When CsSrBr3 (space group R3c) is calculated with r²SCAN, the theoretical smallest direct gap is 5.275 eV.
We ran HSE on a (010) film of CuInS2 (about 8 Å thick (on the ordered crystal's own axes), with Te for the outermost S) and found that its theoretical smallest direct gap is 1.947 eV.
When KCdAs (space group P4/nmm) is calculated with optB88-vdW, the theoretical smallest direct gap is 0.200 eV.
We ran HSEsol on a slab model of the (10-10) surface of Li3YAs2 (around 11 Å in thickness, indices relative to the ordered structure's axes, outermost Li exchanged for Ag) and found that its theoretical smallest direct gap is 0.641 eV.
When the (101) Ra2TeH2 surface (space group I4/mmm) (4.2 Å thick film) is calculated with HSEsol, the theoretical smallest direct gap is 2.679 eV.
When the (100) InGaPAs surface (space group Pmm2) (10.1 Å thick film) is calculated with HSE, the theoretical smallest direct gap is 1.632 eV.
When Cs2NiPo2 (space group Immm) is calculated with r²SCAN, the theoretical smallest direct gap is 0.813 eV.
We ran GW (G₀W₀@r2SCAN) on the (001) surface of PbS2 (space group Pnnm) (10.9 Å film) and found that its theoretical smallest direct gap is 1.164 eV.
When Zr4S7Se (space group Cm) is calculated with HSE06+D3, the theoretical smallest direct gap is 1.680 eV.
We ran HISS on the (010) Ba2ThAg2Se5 surface (space group C2/m) (6.5 Å thick film) and found that its theoretical smallest direct gap is 1.974 eV.
When MgBi2F12 (space group P-1) is calculated with rVV10, the theoretical smallest direct gap is 2.070 eV.
When the (010) surface of IrSbS (space group Pca21) (6.0 Å film) is calculated with HSE, the theoretical smallest direct gap is 0.843 eV.
We ran HSE on AuSbS2 (space group P-1) and found that its theoretical smallest direct gap is 2.153 eV and its hole mass (harmonic mean over directions) is 0.495 m_e.
When the (110) TiGeO4 surface (space group C2/m) (7.0 Å thick film) is calculated with HISS, the theoretical smallest direct gap is 5.489 eV.
When GaAlSe3 (space group C2/m) is calculated with HSEsol, the theoretical smallest direct gap is 2.338 eV.
When Hf2SnS4Se2 (space group Cm) is calculated with HSE06+D3, the theoretical smallest direct gap is 2.105 eV.
When the (11-20) surface of SrCaAg2As2 (space group P-3m1) (11.1 Å film) is calculated with r2SCAN+rVV10, the theoretical smallest direct gap is 0.254 eV.
When the (11-20) CsRhSe2 surface (space group P-3m1) (7.7 Å thick film) is calculated with r²SCAN, the theoretical smallest direct gap is 0.701 eV.
We ran PBEsol+D3(BJ) on the (100) Ga5P2Sb3 surface (space group Imm2) (8.3 Å thick film) and found that its theoretical smallest direct gap is 0.901 eV. Experimentally, GaP0.40Sb0.60 (alloy, zinc blende, F-43m) has a band gap of 1.04 eV (film, 300 K, spectroscopic ellipsometry).
When the (100) Cs2MgCl4 surface (space group I4/mmm) (5.1 Å thick film) is calculated with r²SCAN, the theoretical smallest direct gap is 5.542 eV.
When ScInN2 (space group P3m1) is calculated with HISS, the theoretical smallest direct gap is 2.815 eV.
We ran HSEsol on Sn2SSe3 (space group R-3m) and found that its theoretical smallest direct gap is 1.197 eV.
When a 2D sheet of GaSe2 (space group P-1) (2L) is calculated with HSE06+D3, the theoretical smallest direct gap is 1.518 eV and the hole mass (harmonic mean over directions) is 2.326 m_e.
We ran LDA on the (11-20) surface of Cs2Rb2HgBi2 (space group R-3m) (12.7 Å film) and found that its theoretical smallest direct gap is 0.316 eV.
When MgTeMoO6 (space group P21212) is calculated with HSE, the theoretical smallest direct gap is 4.283 eV and the hole mass (harmonic mean over directions) is 3.150 m_e.
We ran GGA-PBEsol on the (11-20) SrHSBr surface (space group P63mc) (11.7 Å thick film) and found that its theoretical smallest direct gap is 3.699 eV.
We ran mBEEF on a 2D sheet of BiAsSe3 (space group R3m) (2L) and found that its theoretical smallest direct gap is 0.816 eV.
When the (100) Pb3CdS4 surface (space group Imm2) (4.1 Å thick film) is calculated with optB88-vdW, the theoretical smallest direct gap is 2.187 eV.
We ran HISS on MgAg2GeSe4 (space group I-4) and found that its theoretical smallest direct gap is 1.877 eV and its hole mass (harmonic mean over directions) is 0.429 m_e.
When a 2D sheet of PtTe2 (space group P63mc) (1 monolayer) is calculated with rev-vdW-DF2, the theoretical smallest direct gap is 1.171 eV. In experiments on PtTe2 (1T monolayer, P-3m1), the band gap is 0.51 eV (monolayer, film, scanning tunneling spectroscopy).
We ran r²SCAN on a (100) film of Rb2MgHF3 (about 10 Å thick ({100} on the underlying tetragonal axes), with K for the outermost Rb) and found that its theoretical smallest direct gap is 4.747 eV.
When the (001) surface of MgRuO4 (space group P2/c) (12.6 Å film) is calculated with HSE (remark: doubtful), the theoretical smallest direct gap is 0.461 eV.